Simulation summary

Within r²SCAN+rVV10, Cs₂W₃O₉(TeO₃) (space group P6₃) is found to have a lattice constant a of 7.319 Å and a lattice constant c of 12.295 Å. Experimentally, Cs2W3O9(TeO3) (P63) has a = 7.328, c = 12.408 Å (296 K, diffraction).

Within r²SCAN+D3, cementite (Fe3C) (space group Pnma) is found to have a lattice constant a of 5.155 Å, a lattice constant b of 6.516 Å and a lattice constant c of 4.525 Å. In the lab, it shows a = 5.085, b = 6.736, c = 4.514 Å (20 K, diffraction, on the paper's own axes).

Ba₂V₄Te₃O₁₈ (space group C2/c) was studied in LAK, where its volume equals 15.6 Å³/atom. Experiment gives it a volume of 15.09 Å³/atom (293 K, diffraction).

alpha-cuprous thiocyanate was studied in PBE0, where its energy of formation equals 0.13 eV/atom.

CsCl-type caesium iodide (space group Pm-3m) was studied in PET-OMat, harmonic, on a structure that the potential relaxed and DFT didn't (remark: without LO-TO splitting), where its top optical phonon equals 46 cm-1. In the lab, it shows a highest zone-centre phonon of 63.71 cm⁻¹ (measured phonon dispersion).

Ca2N (space group R-3m) was studied in MS2, where its isotropic shear modulus equals 16.5 GPa, its isotropic Young's modulus equals 42.9 GPa, its isotropic Poisson's ratio equals 0.304, its elastic constant C11 equals 108 GPa, its elastic constant C12 equals 29.0 GPa and its elastic constant C13 equals 5.7 GPa.

GdNi (space group Cmcm) was studied in MACE-MPA-0 (a learned potential that was trained on PBE), at its own relaxed structure and not DFT's, where its volume equals 20.7 Å³/atom. In the lab, it shows a volume of 20.62 Å³/atom (diffraction).

scheelite-type barium molybdate(VI) was studied in DFT-LDA, where its static permittivity equals 9.7. When BaMoO4 (I41/a) is measured, the static permittivity is 9.3 (ceramic, microwave frequency).

Within rev-vdW-DF2, Rb(H2SeO3)(HSeO3) (space group P212121) is found to have a lattice constant a of 5.918 Å, a lattice constant b of 6.229 Å and a lattice constant c of 17.784 Å. Experiment gives it a = 5.919, b = 6.252, c = 17.951 Å (diffraction, on the paper's own axes).

rock-salt zirconium(III) nitride (space group Fm-3m) was studied in rev-vdW-DF2, where its volume equals 12.0 Å³/atom. Experimentally, it has a volume of 11.99 Å³/atom (diffraction).

SrMgF₄ (strontium magnesium tetrafluoride) (space group P2₁) was studied in B3LYP, where its volume equals 13.7 Å³/atom. Experimentally, SrMgF4 (P21) has a volume of 13.31 Å³/atom (298 K, diffraction).

NaVSi₂O₆ pyroxene was studied in vdW-DF-cx, where its spin moment of V equals 1.48 μB.

YMnO3 (space group P63cm) (on the r2SCAN+U structure) was studied in HISS, where its calculated band gap equals 3.51 eV. Measurements on it find an optical gap of 1.35 eV (powder, absorption edge).

hexagonal rhenium diboride (space group P6₃/mmc) was studied in DFT-LDA, where its longitudinal speed of sound equals 7.64 km/s, its transverse speed of sound equals 4.75 km/s and its Debye temperature equals 749 K. Measurements on it find a Debye temperature of 738 K (polycrystal, 300 K, from elastic constants, resonant ultrasound spectroscopy).

Within r2SCAN meta-GGA, MgCu2-type LuAl₂ is found to have a lattice constant a of 7.701 Å. Experimentally, it has a = 7.744 Å (powder XRD).

Within revPBE+D3, c-boron nitride is found to have an electronic permittivity of 4.60. Experiment gives it an electronic permittivity of 4.5 (cubic, 300 K).

V₂CAs MAX phase was studied in OFR2, where its energy of formation equals -0.64 eV/atom.

Within rev-vdW-DF2, Reuss's bound, as under hydrostatic pressure, ReB4 (space group P63/mmc) is found to have a bulk modulus of 303 GPa.

layered perovskite lanthanum dititanate (space group P2₁) was studied in B3LYP, where its volume equals 13.2 Å³/atom. In the lab, it shows a volume of 12.65 Å³/atom (diffraction).

KBiSe2 (space group R-3m) was studied in LAK, where its energy of formation equals -0.86 eV/atom.

Cs₂CdGe₃Se₈ (space group P2₁2₁2₁) was studied in HSE06+D3, where its energy of formation equals -0.74 eV/atom.

Within r²SCANh, LaPO4 (space group P21/c) is found to have a calculated least direct gap of 6.89 eV. Measurements on it find a band gap of 8.7 eV.

MnGa₄ (space group Im-3m) was studied in LAK (remark: in its own antiferromagnetic order), where its net moment equals 0.00 μB/atom.

hcp Tm (space group P63/mmc) was studied in BEEF-vdW, where its isotropic shear modulus equals 31.1 GPa, its isotropic Young's modulus equals 76.7 GPa, its isotropic Poisson's ratio equals 0.232, its elastic constant C11 equals 90.1 GPa, its elastic constant C12 equals 29.4 GPa and its elastic constant C13 equals 23.9 GPa. In the lab, it shows a shear modulus of 30.4 GPa, a Young's modulus of 74 GPa (hcp, 300 K), a Poisson's ratio of 0.213 (hcp), a C11 of 92.5 GPa (ultrasonic velocities at room temperature) and a C12 of 33.5 GPa (ultrasonic velocities at room temperature).